Formula; Symmetry; System; Functional; Remark; Result; lab value
Li3AlGa2O6 (lithium aluminum gallium oxide); C2/m, monoclinic; lead substitutional on lithium (site 2 of 2), substitution level 1/12; DFT (PBEsol); -; "theoretical largest eigenvalue gap in the neighborhood of the Fermi level 3.040 eV; theoretical energy separation between the highest filled and lowest empty states 0.000 eV"; -
TiAu2Cu intermetallic; P4/mmm, tetragonal; (110) facet, 4.2 Å slab; r2SCAN meta-GGA; -; "average nearest-neighbor distance 2.658 Å; height difference between the highest and lowest nuclei in the film 2.292 Å; shortest interatomic contact 2.631 Å"; -
BeO; F-43m; (110) surface, 10.8 Å film; r2SCAN meta-GGA; -; VBM depth below vacuum 7.5 eV; -
HfTi2Se6 (hafnium titanium selenide); P-31m, trigonal; -; r²SCAN+rVV10; -; density of states within about 0.2 eV of the Fermi energy 0.129 states/eV per atom; -
Ba6Ru2N6O; R-3; -; r²SCAN+D3(BJ); -; E_form -1.0 eV per atom; -
ScAuSi; P-6m2; (11-20) surface, 8.4 Å film; PET-MAD-S 1.6 (machine-learned potential); -; surface energy γ 1.5 J/m²; -
InP (indium phosphide); P4_2/mnm, tetragonal; (100) facet, 17.9 Å slab; vdW-DF-cx; doubtful: it includes the strain energy of another functional's geometry; surface energy γ 0.5 J/m²; InP (F-43m): surface energy 0.86 J/m² ((110) face, fracture surface energy)
TaIrSi; Pnma; neutral C interstitial, 24-atom cell; DFT (PBEsol); -; density of states within about 0.4 eV of the Fermi energy 0.355 states/eV per atom; -
BaPd2P4 (barium palladium phosphide); I4/mmm, tetragonal; -; DFT (PBEsol); -; density of states within about 0.2 eV of the Fermi energy 0.282 states/eV per atom; -
(010) Hf3Rh2CuGaAl2 surface; Amm2, orthorhombic; 12.4 Å slab; PET-OMAD-S (machine-learned potential); -; surface energy γ 2.1 J/m²; -
HgTeCl; P-1, triclinic; -; r²SCAN+D3(BJ)+SOC; -; volume per atom 31 Å³ per atom; -
La2PtGa; P21/m; -; MACE-MPA-0 (machine-learned potential); -; "modulus of rigidity (Hill average) 13.13 GPa; E_Hill 36.55 GPa; ν (Hill average) 0.392; aggregate compressional wave velocity V_P 2.954 km/s; isotropic aggregate V_S 1.244 km/s; Debye characteristic temperature from elastic data 140.4 K"; -
HfZr2SnSe8; P-3m1; neutral Hf vacancy, 48-atom cell; r2SCAN meta-GGA; doubtful: the cell, or its vacuum, may be too small for this result; "theoretical largest eigenvalue gap in the neighborhood of the Fermi level 0.435 eV; theoretical energy separation between the highest filled and lowest empty states 0.435 eV"; -
CdSn4Se5 (cadmium tin selenide); I4/m, tetragonal; (100) facet, 18.6 Å slab; sX-LDA; doubtful: the cells may differ in a second way, such as a distortion that only some of them made, so their differences needn't come from the stated change; theoretical band-gap energy 0.8 eV; -
Ru6Pt intermetallic; C2/m, monoclinic; neutral interstitial carbon, 35 atoms per supercell; HSE06 hybrid DFT; -; density of states within about 0.4 eV of the Fermi energy 0.736 states/eV per atom; -
MgY3N (magnesium yttrium nitride); R-3c, rhombohedral; (10-10) facet, 7.9 Å slab; r2SCAN meta-GGA; -; "average nearest-neighbor distance 2.425 Å; height difference between the highest and lowest nuclei in the film 7.705 Å; shortest interatomic contact 2.069 Å"; -
Pd2P2O7; C2/c, monoclinic; gold substitutional on palladium (site 2 of 2), substitution level 1/8; r2SCAN meta-GGA; -; "net magnetic moment of the simulation cell (spin only) 1 μ_B; largest local magnetic moment (spin contribution) 0.547 μ_B"; -
Rb3RhH6 (rubidium rhodium hydride); Fm-3m, cubic; barium substitutional on rubidium (6-fold site), substitution level 1/12; r2SCAN meta-GGA; -; largest local magnetic moment (spin contribution) 0.102 μ_B; -
Nb3Te4 (niobium telluride); P6_3/m, hexagonal; gold substitutional on niobium, substitution level 1/12; rev-vdW-DF2; doubtful: it includes the strain energy of another functional's geometry; substitution energy 1.6 eV; -
Ca2PtCuAl4 intermetallic; Pm, monoclinic; -; r²SCAN+SOC; -; density of states within about 0.4 eV of the Fermi energy 0.361 states/eV per atom; -
Co; -; (0001) film, about 10 Å thick, with Fe for the outermost Co; HSE06 hybrid DFT; -; vacuum work function 4.7 eV; -
LiCNS; Pnma; (010) surface, 3.6 Å film; DFT (PBEsol); -; VBM depth below vacuum 6.5 eV; -
Ti4CoAl3; Cm; (010) surface, 7.5 Å film; r2SCAN meta-GGA; -; theoretical band-gap energy 0.0 eV; -
MgZnO2 (magnesium zinc oxide); Pmc2_1, orthorhombic; neutral oxygen vacancy (site 1 of 2), 32-atom supercell, referenced to the pure elements; DFT (PBEsol); -; defect formation energy 4.8 eV; -
TmNi4Au intermetallic; F-43m, cubic; -; HSE06 hybrid DFT; doubtful: the cells may be in different spin or electronic states, so their differences needn't come from the stated change; "density of states within about 0.4 eV of the Fermi energy 0.770 states/eV per atom; spin polarization ratio near the Fermi energy -76.97 %; largest local magnetic moment (spin contribution) 1.712 μ_B"; -
Ta3VPt12; Fmm2; -; PET-OMAD-S (machine-learned potential); -; E_form -0.7 eV per atom; -
Rb2CuCl2Br2; Cmce, orthorhombic; -; PET-OMat-S (machine-learned potential); -; volume per atom 32 Å³ per atom; volume 30.52 Å³/atom (diffraction)
(100) Ga5PAs4 surface; I-4m2, tetragonal; 7.9 Å slab; WC; doubtful: it includes the strain energy of another functional's geometry; surface energy γ 0.7 J/m²; -
MgHgTe2 (magnesium mercury telluride); I-42d, tetragonal; (110) facet, 9.1 Å slab; HSE06 hybrid DFT; -; electron affinity 3.7 eV; -
Cd4P7Te; P1, triclinic; middle dopant–dopant configuration; DFT (PBEsol); -; "theoretical largest eigenvalue gap in the neighborhood of the Fermi level 0.571 eV; theoretical energy separation between the highest filled and lowest empty states 0.571 eV"; -
W3Ag; Immm; -; optB88-vdW; -; "density of states within about 0.2 eV of the Fermi energy 0.678 states/eV per atom; average v_F 4.179 10⁵ m/s"; -
LaAu2GaSi (lanthanum gold gallium silicide); P4/nmm, tetragonal; -; PET-MAD-S 1.6 (machine-learned potential); -; volume per atom 20 Å³ per atom; -